Computed values

Experimentally, unstrained CaO (Fm-3m) has a static permittivity of 11.8 (283 K, dielectric measurement at 2 MHz). Calculations on rocksalt calcium oxide (Fm3̄m, cubic) (ε_biax = +0.8% in the (111) plane) with r2SCAN+D3(BJ)-ATM yield a static k value of 14.
With HSE06, we obtain for Co2CdGe2 (P-3m1) an average volume per atom of 15 Å³ per atom.